Computed values

With LDA, we obtain for CuSbPCl (space group P3m1) (remark: without LO-TO splitting) a highest Γ-point phonon frequency of 323 cm⁻¹.

With SevenNet-0 (machine-learned potential), we obtain for MgZn4O5 (space group R3m) (remark: without LO-TO splitting) a highest Γ-point phonon frequency of 586 cm⁻¹.

As measured, AlSb (F-43m) has a highest zone-centre phonon of 319 cm⁻¹ (infrared reststrahlen reflectivity). With r²SCAN, we obtain for wurtzite aluminum antimonide (space group P6₃mc) (remark: without LO-TO splitting) a highest Γ-point phonon frequency of 323 cm⁻¹.

Calculations on Ca₂HfSnO₆ (space group I4/m) with MACE-MPA-0 (machine-learned potential) (remark: without LO-TO splitting) yield a highest Γ-point phonon frequency of 784 cm⁻¹.

Calculations on SrHfO2 (space group R3m) with MACE-MPA-0 (machine-learned potential) (remark: without LO-TO splitting) yield a highest Γ-point phonon frequency of 536 cm⁻¹.

Calculations on ordered W₀.₇₅Mo₀.₂₅S₂ (space group P6̄m2) (+1% uniaxial strain along [1-100], other dimensions held) with PBE+D3(BJ) (remark: without LO-TO splitting) yield a highest Γ-point phonon frequency of 465 cm⁻¹.

With LDA, we obtain for ordered AlSb₀.₂₅As₀.₇₅ (space group P3m1) (remark: without LO-TO splitting) a highest Γ-point phonon frequency of 382 cm⁻¹.

In the lab, unstrained PbTiO3 (tetragonal perovskite, P4mm) shows a highest zone-centre phonon of 626.8 cm⁻¹ (ceramic, 300 K, unpolarised Raman). With GGA-PBE, we obtain for tetragonal PTO (+1.6% uniaxial strain along [001], other dimensions held) (remark: without LO-TO splitting) a highest Γ-point phonon frequency of 756 cm⁻¹.

With optB88-vdW, we obtain for ZrN (zirconium mononitride) (space group Fm3̄m) (on the lattice of TiN) (remark: without LO-TO splitting) a highest Γ-point phonon frequency of 714 cm⁻¹.

Calculations on LaSbTi₂O₆ (space group R3) with PET-OMat-S (machine-learned potential) (remark: without LO-TO splitting) yield a highest Γ-point phonon frequency of 560 cm⁻¹.

Calculations on Ti2WCN2 (space group Imm2) with PET-OMAD-S (machine-learned potential) (remark: without LO-TO splitting) yield a highest Γ-point phonon frequency of 740 cm⁻¹.

With PET-OMat-S (machine-learned potential), we obtain for WGeSi (space group I4mm) (remark: without LO-TO splitting) a highest Γ-point phonon frequency of 349 cm⁻¹.

Calculations on CdHgS2 (space group P3m1) (-1% uniaxial strain along [0001]) with GGA-PBEsol (remark: without LO-TO splitting) yield a highest Γ-point phonon frequency of 292 cm⁻¹.

Calculations on Mg₂GaVP₄ (space group I4̄) (+1% biaxial strain in the (100) plane) with GGA-PBEsol (remark: without LO-TO splitting) yield a highest Γ-point phonon frequency of 418 cm⁻¹.

Experimentally, Si0.75Ge0.25 (diamond-type random alloy, Fd-3m) has a highest zone-centre phonon of 502 cm⁻¹ (film, 300 K, Raman scattering). Calculations on GeSi3 (space group R3m) (-1.5% biaxial strain in the (0001) plane) with GGA-PBE (remark: without LO-TO splitting) yield a highest Γ-point phonon frequency of 497 cm⁻¹.

With PET-OMAD-S (machine-learned potential), we obtain for Pb₄MgSe₃Te₂ (space group R3m) (remark: without LO-TO splitting) a highest Γ-point phonon frequency of 217 cm⁻¹.